Simulation summary

We ran PET-OMAD-S (machine-learned potential) on B1 RbCl (at 0.5 GPa) and found that its aggregate compressional wave velocity V$_{P}$ is 3.188 km/s, its polycrystalline shear wave velocity is 1.714 km/s and its Debye temperature Θ$_{D}$ from the average sound velocity is 175.9 K. Measurements on RbCl (B1, Fm-3m) at ambient pressure find a longitudinal speed of sound of 3.09 km/s (polycrystal). Measurements on RbCl (Fm-3m) at ambient pressure find a transverse speed of sound of 1.66 km/s (at 298 K) and a Debye temperature of 162 K (from elastic constants).

We ran GGA-PBEsol on ZnBeS$_{2}$ [P$\bar{4}$m2, no. 115] (-1.2% uniaxial strain along [001]) and found that its aggregate compressional wave velocity V$_{P}$ is 6.595 km/s, its polycrystalline shear wave velocity is 3.654 km/s and its Debye temperature Θ$_{D}$ from the average sound velocity is 476.1 K.

When AlBAs$_{2}$ [P$\bar{4}$m2, no. 115] (+1% biaxial strain in the (001) plane) is calculated with GGA-PBEsol, the aggregate compressional wave velocity V$_{P}$ is 6.346 km/s, the polycrystalline shear wave velocity is 3.784 km/s and the Debye temperature Θ$_{D}$ from the average sound velocity is 474.1 K.

We ran r²SCAN on ordered Ba$_{0.25}$Sr$_{0.75}$S [Pm$\bar{3}$m, no. 221] and found that its aggregate compressional wave velocity V$_{P}$ is 4.989 km/s, its polycrystalline shear wave velocity is 2.931 km/s and its Debye temperature Θ$_{D}$ from the average sound velocity is 314.1 K.